| Compound | Space group | Case | Theory | Computed band gap [eV] | measured |
|---|---|---|---|---|---|
| tetragonal PbO | - | nanosheet, number of layers: 3 | PW91 | 1.73 | bulk PbO (α-PbO litharge, tetragonal, P4/nmm): band gap = 1.92 eV |
| (100) Sr$_{2}$Ca$_{2}$Bi$_{2}$O surface | Imm2 | slab thickness = 9.6 Å | hybrid DFT (HSE06) | 0.61 | - |
| W$_{2}$MoSi$_{6}$ | C222 | - | hybrid DFT (HSE06) | 0.36 | - |
| TiN | - | - | vdW-DF-C09 | 0.00 | band gap = 0 eV (rock-salt (B1), a metal, no gap) |
| (100) Pt$_{2}$GeSi surface | Pmma | slab thickness = 9.9 Å | LDA (VWN) | 0.00 | - |
| rutile (TiO$_{2}$) | - | (001)-oriented surface, slab thickness = 5.9 Å | DFT (r2SCAN) | 3.13 | bulk TiO2 (rutile, P42/mnm): band gap = 3.0 eV (bulk) |
| (11$\bar{2}$0) TiVC$_{2}$ surface | R$\bar{3}$m | slab thickness = 6.0 Å | DFT-PBE | 0.00 | - |
| Mg$_{3}$Sn | - | (0001)-oriented slab, thickness ~10 Å, Zn replacing the outermost Mg atoms | DFT (LDA) | 0.00 | - |
| PtPdGe2 | Pmc21 | (010) surface, 6.3 Å film | WC | 0.00 | - |
| Sb2S3 | C2/m | sheet, 1 layer | SCAN | 1.52 | bulk Sb2S3 (antimonite, Pnma): band gap = 1.7 eV |
| NbZn$_{3}$ | - | (111)-oriented slab, thickness: approx. 9 Å | AM05 | 0.00 | - |
| HfZrS$_{3}$Se | Cm | nanosheet, 1 layer thick | HSE06@PBE | 1.71 | - |
| CuPt-ordered In2AsSb | R3m | (11-20) surface, 6.7 Å film | hybrid DFT (HSE06) | 0.75 | InAs0.50Sb0.50 (alloy, zinc blende, F-43m): band gap = 0.11 eV (film, 5 K, magneto-infrared transmission) |
| Cu | - | (111)-oriented slab, thickness ~10 Å, In replacing the outermost Cu atoms | DFT (r2SCAN) | 0.00 | - |
| 3C-SiC | F$\bar{4}$3m | - | HSE06@PBE | 2.30 | band gap = 2.42 eV (cubic) |
| Si$_{3}$HfO$_{8}$ | Pmmm | - | PBE0@PBE | 4.40 | - |
| In$_{4}$PAs$_{2}$Sb | Pmm2 | - | hybrid DFT (HSE06) | 0.38 | - |
| Sn$_{2}$SSe$_{3}$ | C2/m | - | PBE+D3(BJ) | 0.51 | - |
| (11$\bar{2}$0) Pb$_{2}$SnS$_{2}$Se surface | P3m1 | slab thickness = 4.3 Å | DFT-PBE | 1.43 | - |
| Ga$_{2}$TeSe | R3m | nanosheet, number of layers: 3 | HSE06@PBE | 1.13 | GaTe0.5Se0.5 (alloy, monoclinic, C2/m): band gap = 1.8 eV (nanostructure, photoluminescence) |
| (11$\bar{2}$0) Ga$_{2}$InAsSb$_{2}$ surface | P3m1 | slab thickness = 4.3 Å | revPBE+D3 | 1.30 | - |
| (110) V$_{2}$WTi surface | Fm$\bar{3}$m | slab thickness = 8.7 Å | DFT-PBEsol | 0.00 | - |
| AlGa2B3N3P3 | P-62m | - | PBE+D3(BJ) | 0.23 | - |
| (11$\bar{2}$0) Na$_{6}$SbBi surface | P$\bar{6}$m2 | slab thickness = 10.7 Å | DFT (LDA) | 0.29 | - |
| (110) Mg$_{3}$Zn$_{2}$O$_{5}$ surface | I4/mmm | slab thickness = 4.2 Å | B3LYP | 3.98 | - |
| ScSbSeTe$_{2}$ | R3m | nanosheet, 1 layer thick | HSE03 | 1.34 | - |
| (100) SrCa$_{2}$MgPb$_{2}$ surface | Pmn2$_{1}$ | slab thickness = 5.1 Å | DFT-PBEsol | 0.34 | - |
| TaSi$_{2}$ | - | (0001)-oriented slab, thickness ~9 Å, Zr replacing the outermost Ta atoms | DFT-PBE | 0.00 | - |
| (100) Al$_{3}$PAs$_{2}$ surface | I$\bar{4}$m2 | slab thickness = 9.9 Å | DFT-PBEsol | 0.71 | - |
| In$_{5}$GaTe$_{6}$ | - | nanosheet | DFT (r2SCAN) | 1.85 | - |
| Mg2SnSiN4 | Pm | - | DFT-PBE | 0.22 | - |
| Bi2S2Se | - | sheet | hybrid DFT (HSE06) | 1.64 | - |